Within PET-OMAD-S (machine-learned potential), ordered Ga$_{0.25}$Al$_{0.75}$Sb$_{0.25}$As$_{0.75}$ [P3m1, trigonal] is found to have a lowest ω$_{opt}$(Γ) (< 0 if imaginary) of 46.14 cm-1.

Within MACE-MPA-0 (machine-learned potential), Ag$_{2}$GeTe$_{2}$Se [Cmc2$_{1}$, orthorhombic] (keeping the Ag$_{2}$GeTe$_{2}$S lattice) is found to have a lowest ω$_{opt}$(Γ) (< 0 if imaginary) of 17.74 cm-1.

Ag$_{2}$HfSe$_{3}$ [Imm2, orthorhombic] was studied in MACE-MPA-0 (machine-learned potential), where its lowest ω$_{opt}$(Γ) (< 0 if imaginary) equals 27.63 cm-1.

Within DFT-LDA, PbSi5C6 [Pmm2] is found to have a lowest ω$_{opt}$(Γ) (< 0 if imaginary) of 110.8 cm-1.

TiTaRuAl [Pmmm] was studied in PET-MAD-S 1.6 (machine-learned potential) (remark: doubtful: it relaxed to a cell whose proportions differ from the given one's by over 8%), where its lowest ω$_{opt}$(Γ) (< 0 if imaginary) equals 129.9 cm-1.

CuAgHgSnS$_{4}$ [I$\bar{4}$, tetragonal] (biaxial ε$_{∥}$ = +2.25%, (001) plane) was studied in r2SCAN meta-GGA, where its lowest ω$_{opt}$(Γ) (< 0 if imaginary) equals 33.08 cm-1.

Experimentally, unstrained NiSi2 (Fm-3m) has a resistivity of 50 μΩ cm and a resistivity of 50 μΩ cm (approximate value, silicide formed at 750 C). nickel disilicide [Fm$\bar{3}$m, cubic] (biaxial ε$_{∥}$ = +2%, (001) plane) was studied in r2SCAN meta-GGA, where its lowest ω$_{opt}$(Γ) (< 0 if imaginary) equals 305.7 cm-1, its basal-plane resistivity due to electron-phonon scattering at room temperature equals 11.05 μΩ cm, its ρ$_{ph}$(300 K) along c equals 12.62 μΩ cm, its electron-phonon coupling strength λ equals 0.279 and its electron MFP at room temperature equals 13.87 nm.

Within PET-OMAD-S (machine-learned potential), ordered Sr$_{0.5}$Ca$_{0.5}$CuGa [P$\bar{3}$m1, trigonal] is found to have a lowest ω$_{opt}$(Γ) (< 0 if imaginary) of 78.99 cm-1.

TiNbVBi [I4/mmm, tetragonal] (biaxial ε$_{∥}$ = +1%, (100) plane) was studied in HSE06 hybrid DFT, where its lowest ω$_{opt}$(Γ) (< 0 if imaginary) equals 80.94 cm-1.

Within HSE06 hybrid DFT, ordered PbS$_{0.25}$Se$_{0.5}$Te$_{0.25}$ [R3m, rhombohedral] (pressure: 1.5 GPa) is found to have a lowest ω$_{opt}$(Γ) (< 0 if imaginary) of 34.70 cm-1.

Within PET-OMat-S+D3(BJ) (machine-learned potential), Sc2SbAsO6 [R3m] (+1.6% biaxial strain in the (10-10) plane, other dimensions held) is found to have a lowest ω$_{opt}$(Γ) (< 0 if imaginary) of 62.48 cm-1.

Cd2HgZn2S5 [R3m] was studied in r2SCAN meta-GGA, where its lowest ω$_{opt}$(Γ) (< 0 if imaginary) equals 23.61 cm-1 and its Tr(κ$_{L}$)/3 at room temperature equals 2.193 W/mK.

Within r2SCAN+D3(BJ), ScSb$_{2}$Se$_{2}$S$_{2}$Br [C2/m, monoclinic] (+1% axial strain in the [010] direction) is found to have a lowest ω$_{opt}$(Γ) (< 0 if imaginary) of 44.67 cm-1.

In the lab, ZnCO3 (R-3c) shows a thermal conductivity of 3.47 W/(m K) (polycrystal, 308 K, Birch-type apparatus on machined disks) and a thermal conductivity of 3.43 W/(m K) (polycrystal, 97% dense, 308 K, steady state). Within r2SCAN meta-GGA, smithsonite (zinc carbonate) [R$\bar{3}$c, rhombohedral] is found to have a lowest ω$_{opt}$(Γ) (< 0 if imaginary) of 153.7 cm-1, a Tr(κ$_{L}$)/3 at room temperature of 5.430 W/mK, a phonon thermal conductivity κ$_{ph}$ in the plane normal to c at room temperature of 5.307 W/mK, a c-axis lattice thermal conductivity at room temperature of 5.676 W/mK and a mean phonon thermal conductivity κ$_{ph}$ at room temperature, excluding phonon-isotope scattering of 5.516 W/mK.

Within DFT (PBEsol), NaBrF$_{2}$ [P6$_{3}$/mmc, hexagonal] (pressure: 8 GPa) is found to have a lowest ω$_{opt}$(Γ) (< 0 if imaginary) of -76.06 cm-1.

Within HSE06 hybrid DFT, CaZn$_{4}$Se$_{5}$ [I$\bar{4}$m2, tetragonal] is found to have a lowest ω$_{opt}$(Γ) (< 0 if imaginary) of 28.32 cm-1.

ZrMo2SiC4 [P3m1] (+1% biaxial strain in the (10-10) plane) was studied in DFT (PBEsol), where its lowest ω$_{opt}$(Γ) (< 0 if imaginary) equals 82.15 cm-1.

Within DFT (PBEsol), Sc$_{4}$Mo$_{2}$AsTe [Cmmm, orthorhombic] is found to have a lowest ω$_{opt}$(Γ) (< 0 if imaginary) of -119.0 cm-1.

Within HSE06 hybrid DFT, Y$_{2}$RuAgC [P4/mmm, tetragonal] is found to have a lowest ω$_{opt}$(Γ) (< 0 if imaginary) of 53.17 cm-1.

Within EAM (force field), NiPtCu8 [P4/m] (-0.8% biaxial strain in the (001) plane) is found to have a lowest ω$_{opt}$(Γ) (< 0 if imaginary) of 114.7 cm-1.

Cs$_{2}$Al$_{2}$P$_{2}$S [C2/m, monoclinic] (biaxial ε$_{∥}$ = +1%, (001) plane) was studied in HSE06 hybrid DFT, where its lowest ω$_{opt}$(Γ) (< 0 if imaginary) equals 49.46 cm-1.

Within r2SCAN meta-GGA, In3Ga2N4As [R3m] is found to have a lowest ω$_{opt}$(Γ) (< 0 if imaginary) of 44.83 cm-1.

HfPdAgSn [F$\bar{4}$3m, cubic] was studied in PET-OMat-S (machine-learned potential), where its lowest ω$_{opt}$(Γ) (< 0 if imaginary) equals 92.06 cm-1.

Within DFT (PBEsol), Zr$_{4}$AgCu [I422, tetragonal] is found to have a lowest ω$_{opt}$(Γ) (< 0 if imaginary) of 62.85 cm-1.

Within r2SCAN+D3(BJ), LiTaIrAl [F$\bar{4}$3m, cubic] is found to have a lowest ω$_{opt}$(Γ) (< 0 if imaginary) of 176.5 cm-1, a mean high-frequency relative permittivity of 18.44, a long-wavelength index of refraction (isotropic average) of 4.294 and a n$_{e}$ − n$_{o}$ of 0.000.

Ca$_{3}$Sn [Pm$\bar{3}$m, cubic] was studied in HSE06 hybrid DFT, where its lowest ω$_{opt}$(Γ) (< 0 if imaginary) equals 94.79 cm-1.

Within r2SCAN meta-GGA, V$_{2}$Pd [P4/nmm, tetragonal] (pressure: 6 GPa) is found to have a lowest ω$_{opt}$(Γ) (< 0 if imaginary) of 91.55 cm-1.

Within PET-OMat-S (machine-learned potential), RbKSe [P4/nmm, tetragonal] is found to have a lowest ω$_{opt}$(Γ) (< 0 if imaginary) of 32.06 cm-1.

Within r2SCAN+rVV10, SnPb$_{2}$O$_{4}$ [P1, triclinic] (biaxial ε$_{∥}$ = +4.5%, (001) plane) is found to have a lowest ω$_{opt}$(Γ) (< 0 if imaginary) of 51.80 cm-1.

Within optB88-vdW, Ba2PbF6 [Immm] (+0.8% biaxial strain in the (010) plane) is found to have a lowest ω$_{opt}$(Γ) (< 0 if imaginary) of 51.06 cm-1.

Ca6ZrSe8 [Fm-3m] (-2.25% biaxial strain in the (001) plane, other dimensions held) was studied in r2SCAN meta-GGA, where its lowest ω$_{opt}$(Γ) (< 0 if imaginary) equals 75.98 cm-1.

Be$_{3}$ZnSeTe$_{3}$ [Pm, monoclinic] ((100) biaxial strain, ε$_{∥}$ = +2%, ε$_{⊥}$ = 0) was studied in r2SCAN meta-GGA, where its lowest ω$_{opt}$(Γ) (< 0 if imaginary) equals 59.25 cm-1.